Simulation summary

formula	symmetry	system	measured	theory	result
Cs₂CaMgBi₂	Ibam, no. 72	-	-	r2SCAN+rVV10	volume per atom 41.0 Å^3/atom
LuPt₂In	C2/m, no. 12	-	-	r2SCAN	magnetization M 0.00 Bohr magnetons per atom
LiBeBN₂	I4̄m2, no. 119	-	-	r2SCAN	volume per atom 9.4 Å^3/atom
Cu₂Cd₃O₄Cl₂	I4/mmm, no. 139	-	-	r2SCAN	volume per atom 13.9 Å^3/atom
InSb	Pmma, no. 51	-	InSb (F-43m): volume = 33.85 Å³/atom (diffraction)	r2SCAN	volume per atom 28.0 Å^3/atom
CdB₂O₄	C2/c, no. 15	-	-	r2SCAN	magnetization M 0.00 Bohr magnetons per atom
LiScS₂	R3̄m, no. 166	-	-	DD-r2SCANH	calculated band-gap energy 2.91 eV
LiBeCl3	C2221	-	-	r2SCAN0	ΔHf -1.85 eV/atom
Cs2Fe5O9	P-3m1	-	-	r2SCAN+rVV10	density ρ 5.22 g/cm³; E_coh 4.95 eV/atom; total density of states (TDOS) at EF 0.20 per eV per atom
ordered AuI₀.₇₅Cl₀.₂₅	Imm2, no. 44	-	-	rev-vdW-DF2	volume per atom 32.5 Å^3/atom
CrV3N4	P-6m2	no spin	-	PBE	density ρ 6.40 g/cm³; E_coh 6.16 eV/atom; total density of states (TDOS) at EF 0.33 per eV per atom
ScCo₂Sn	Fm3̄m, no. 225	-	-	r2SCAN	density ρ 7.78 g/cm³; energy above the lowest-energy combination of other phases -17 meV per atom; E_coh 4.55 eV/atom; total density of states (TDOS) at EF 0.26 per eV per atom
Na₂AuSb	Cmcm, no. 63	-	volume = 25.62 Å³/atom (diffraction)	r2SCAN	volume per atom 25.7 Å^3/atom
RuVO₄	Cm, no. 8	NM calculation	-	r2SCAN	ΔHf -1.90 eV/atom
TlIO₃	Pnma, no. 62	-	-	HSE06	calculated Eg (direct) 3.66 eV
Dy2SF4	Immm	-	-	PBE	ΔHf -3.53 eV/atom
Li₅AlO₄	Pmmn, no. 59	-	-	PBE	elastic shear modulus 51 GPa; E 127 GPa
BiCd₂VO₆	Cmc2₁, no. 36	-	-	r2SCAN	density ρ 6.88 g/cm³; energy above the lowest-energy combination of other phases -5 meV per atom; E_coh 4.42 eV/atom
Ba₂LuWO₆	Fm3̄m, no. 225	-	-	PBE	volume per atom 14.7 Å^3/atom
PaTaO₅	Pmma, no. 51	-	-	r2SCAN	volume per atom 14.2 Å^3/atom
ordered Cs₀.₅Rb₀.₅AuCl₃	I4̄m2, no. 119	-	-	HSE06	calculated Eg (direct) 0.98 eV
KAgSe	P4/nmm, no. 129	-	-	an optimally tuned hybrid (PBE-based, with a spin-orbit correction)	calculated lowest direct band gap minus fundamental band gap from the optimally tuned hybrid 0.00 eV
LiF	P63/mmc	-	LiF (Fm-3m): density = 2.635 g/cm³ (298 K), cohesive energy = 854.33 kJ/mol (298.15 K, atomisation enthalpy at 298 K)	r2SCAN	density ρ 2.70 g/cm³; energy above the lowest-energy combination of other phases 45 meV per atom; E_coh 4.35 eV/atom
GdNi2Ge2	I4/mmm	-	-	PBE	calculated band-gap energy 0.00 eV